First-principles data

AgMgVSO3 [P1] by r²SCAN -> bulk modulus B0 39 GPa
SrCO3 [R3m] by PBEsol+D3(BJ) -> single-crystal elastic constant C13 39.27 GPa, single-crystal elastic constant C33 44.30 GPa, single-crystal elastic constant C44 24.23 GPa, Poisson's ratio (Hill) 0.263, polycrystalline longitudinal sound velocity 5.060 km s⁻¹, polycrystalline transverse sound velocity 2.870 km s⁻¹; vs measured: SrCO3 (Pnma): longitudinal speed of sound 5.3 km/s (isotropic average from Brillouin elastic constants), transverse speed of sound 2.8 km/s (isotropic average from Brillouin elastic constants)
cubic BaF2 [Fm-3m] by r2SCAN0 -> V/N 19.6 Å³ per atom; vs measured: volume 19.86 Å³/atom (diffraction)
Ti3NbN4 [Pm-3m] by r²SCAN -> V/N 9.9 Å³ per atom